Task: estimate the DFT (r2SCAN) result for BaMgTe2O7 in Ama2, No. 40.
Answer: NLO coefficient d_powder 2.95 pm/V, d_max for E(2ω) ∥ E(ω) 7.16 pm/V and nonlinear optical Miller delta δM 0.140 pm/V

Q: What does DFT (r2SCAN) give for Hf2ZrNi4As4 in Pm?
A: The average Hf vibrational frequency ωav is 121 cm^-1, the average Zr vibrational frequency ωav is 183 cm^-1, the average Ni vibrational frequency ωav is 171 cm^-1 and the average As vibrational frequency ωav is 195 cm^-1.

Task: estimate the DFT (r2SCAN) result for CdO in P63/mmc, No. 194 (remark: without LO-TO splitting).
Answer: highest Γ-point phonon frequency 383 cm^-1
In the lab, CdO (rocksalt, Fm-3m) shows a highest zone-centre phonon of 262 cm⁻¹ (infrared measurements).

Task: estimate the HSE06 with spin–orbit coupling result for negative charge carriers (e⁻) in monoclinic In2Ge2O7.
Answer: absolute Seebeck coefficient S(T = 300 K) at doping level N = 1e+18 cm⁻³ -330 μV/K, absolute Seebeck coefficient S(T = 300 K) at doping level N = 1e+19 cm⁻³ -149 μV/K and absolute Seebeck coefficient S(T = 300 K) at doping level N = 1e+20 cm⁻³ -40 μV/K

Q: What does r²SCAN with spin–orbit coupling give for holes in BaMgO2 in P3121 (remark: The holes are so heavy that they may hop rather than move in bands, which the calculation assumes)?
A: The absolute Seebeck coefficient S(T = 600 K) at doping level N = 1e+18 cm⁻³ is 837 μV/K, the absolute Seebeck coefficient S(T = 600 K) at doping level N = 1e+19 cm⁻³ is 638 μV/K, the absolute Seebeck coefficient S(T = 600 K) at doping level N = 1e+20 cm⁻³ is 440 μV/K and the absolute Seebeck coefficient S(T = 600 K) at doping level N = 1e+21 cm⁻³ is 242 μV/K.

Q: What does r²SCAN+rVV10 give for ordered Mg0.25Hg0.5Cd0.25S in I-42m, No. 121 (at 300 K)?
A: The 50% quantile of the κL-weighted phonon frequency distribution is 36 cm^-1 and the 90% quantile of the κL-weighted phonon frequency distribution is 90 cm^-1.

Task: estimate the DFT (r2SCAN) result for InAlO3 in Pnma, No. 62.
Answer: specific heat at constant volume at 298 K 0.474 kJ/(kg K)

Q: What does r²SCAN+rVV10 give for orpiment (As2S3) in P21/c?
A: The relative change in cell parameter a (%) for a relative volume change of 1% is 0.55, the axial strain εb (%) at a volume strain of 1% is 0.48 and the % change in c per 1% change in cell volume is 0.04.